Computed values

Task: estimate the DFT-PBEsol result for ZrVCN [P4/mmm] (remark: doubtful).
Answer: density 6.530 g/cm^3, mean distance to the closest neighbouring atom 2.157 Å, lattice parameter along the a axis 3.149 Å, cell length c 4.313 Å and mean bond length between the V site and its 6 nearest neighbours 2.203 Å

Q: What does DFT (LDA) give for 2H-YCuO₂?
A: The effective mass of electrons is 0.72 m_e.

Q: What does DFT (LDA) give for a 2D sheet of Sc₂SSeTe?
A: The EA is 4.9 eV.

Task: estimate the DFT-PBEsol result for chromite (FeCr₂O₄) (+2% axial strain in the [110] direction).
Answer: largest single-site spin moment (m_max) 3.025 μB, strain energy Es 2.473 meV per atom and longitudinal stress in uniaxial tension (+) or compression (−) 3.919 GPa

Q: What does rev-vdW-DF2 give for MoNbTe₄ [#187]?
A: The density is 7.480 g/cm^3, the mean distance to the closest neighbouring atom is 2.768 Å, the lattice parameter along the a axis is 3.604 Å, the cell length c is 13.80 Å and the mean bond length between the Nb site and its 6 nearest neighbours is 2.792 Å.

Q: What does DFT-PBE give for a 2D sheet of GaS (ΔL/L0 = +1.6% along the in-plane direction orthogonal to a shortest lattice vector, other dimensions clamped) (remark: without LO-TO splitting)?
A: The highest optical phonon frequency at Γ is 343 1/cm.

Task: estimate the DFT-PBEsol result for YHfC2 [R-3m] (on the lattice of YNbC2).
Answer: wavenumber of the lowest-lying optical phonon at the Brillouin zone centre (negative if imaginary) 177.6 1/cm

Task: estimate the DFT-PBEsol result for tetragonal PbTiO3 [P4mm] (+1.6% uniaxial strain along [110]) (remark: doubtful).
Answer: cell length c 4.102 Å and ⟨ε⊥⟩ -0.990 %
As measured, unstrained PbTiO3 (tetragonal perovskite, P4mm) has a = 3.904, c = 4.152 Å (300 K).